BaAs2 (Pc): calculated and measured properties

Volume: calculated: r²SCAN+rVV10 29.43 Å³/atom; r2SCAN meta-GGA 30.18 Å³/atom; DFT (PBE) 30.29 Å³/atom | experiment: 28.99 Å³/atom (diffraction)